Simulation summary

compound, space group, case, method, calculated electronic band gap [eV], experiment
rock-salt calcium oxide, #225, -, HSE06@PBE, 5.61, "band gap = 6.9 eV (direct, from optical data)"
Ni₃CoGeSi₃, #6, +3% biaxial strain in the (010) plane, DFT (LDA), 0.00, -
Ru₂Sr₃S₇, #12, -, DFT-PBEsol, 0.00, -
In₂BSb₃, #164, +2% biaxial strain in the (11-20) plane, DFT-PBE, 0.00, -
Cs₂Te₃, #36, -, PBE0@PBE, 1.52, -
wurtzite gallium nitride, #186, -, GW (G0W0 from PBE), 3.12, "band gap = 3.51 eV (wurtzite, 2 K)"
TiBi₂MgO₆, #148, -, DFT-PBE, 2.52, -
copper(I) bromide, -, "2D slab, on the lattice of CuI", DFT-PBEsol, 1.48, -
lanthanum oxytelluride, #139, +2% biaxial strain in the (001) plane, DFT-PBE, 2.01, -
rock-salt strontium sulfide, -, at 1.5 GPa, GW (G0W0 from PBE), 3.91, SrS (Fm-3m) at ambient pressure: band gap = 4.1 eV
TaTiSiGe, #47, "+2% biaxial strain in the (001) plane, other dimensions held", rev-vdW-DF2, 0.00, -
AlGaCr₄C₂, #187, "+1% biaxial strain in the (0001) plane, other dimensions held", DFT-PBE, 0.00, -